SevenNet-0 (machine-learned potential) run on TiMo₂SnSe₈ (space group #12) finished: formation energy = -0.7 eV/atom
DFT (PBEsol) run on Li3As (space group P63/mmc) finished: volume = 16 Å³/atom; vs experiment: volume = 16.27 Å³/atom (diffraction)
DFT (PBE) run on ScAlN₂ (space group #123) (remark: doubtful) finished: lowest optical phonon at the zone centre (negative if imaginary) = 137.4 cm⁻¹
PBE+D3 run on Ga₃Al₂As₂Sb₃ (space group #160) (remark: doubtful: so small a gap may close between the k-points) finished: calculated band gap = 0.1 eV
DFT (PBE) run on Ge₃Si₁₃ (space group #8), [100] axis strained uniaxially by -1% finished: lattice constant a = 25.37 Å, lattice constant b = 3.915 Å, lattice constant c = 6.773 Å, density = 2.889 g/cm³, mean distance to the nearest neighbour = 2.372 Å, shortest distance from Si to its first shell of neighbours = 2.359 Å
DFT (r2SCAN) run on millerite (nickel monosulfide) finished: volume = 14 Å³/atom; vs experiment: volume = 14.02 Å³/atom (diffraction)
DFT (PBEsol) run on half-Heusler LuNiSb (space group #216), +3.6% equibiaxial strain in (111) finished: lattice constant a = 6.287 Å, density = 9.523 g/cm³, mean distance to the nearest neighbour = 2.631 Å, shortest distance from Ni to its first shell of neighbours = 2.619 Å, longest distance from Ni to its first shell of neighbours = 2.756 Å, strain normal to the (111) plane = -2.321 %; vs experiment: unstrained LuNiSb (F-43m): a = 6.226 Å (295 K, powder X-ray diffraction)
PET-OMat-S (machine-learned potential) run on strontium hafnium oxide (SrHfO₃) (space group #62), +3.6% biaxial (001) strain at constant perpendicular cell length finished: energy relative to the unstrained cell = 37.24 meV/atom, mean in-plane stress, positive in tension = 11.04 GPa
optB86b-vdW run on IrRhCo₂ (space group #8), +2% strain along [010], no Poisson relaxation finished: density of states within about 0.2 eV of the Fermi level = 1.479 states/eV per atom, mean Fermi velocity = 3.017 10⁵ m/s, spin polarisation near the Fermi level = -7.60 %, largest spin moment on one atom = 1.196 μB
hybrid DFT (HSE06) run on MoTe2, sheet finished: calculated smallest direct gap = 1.597 eV
DFT (PBEsol) run on MnRuAs (space group #189), at 4.5 GPa finished: density of states within about 0.2 eV of the Fermi level = 0.548 states/eV per atom, spin polarisation near the Fermi level = -25.34 %, largest spin moment on one atom = 3.472 μB
PET-OMat-S (machine-learned potential) run on Ag₃AuIn₄N₄I₄ (space group #5), [010] axis strained uniaxially by +2.4% finished: energy relative to the unstrained cell = 1.711 meV/atom, uniaxial stress, positive in tension = 0.914 GPa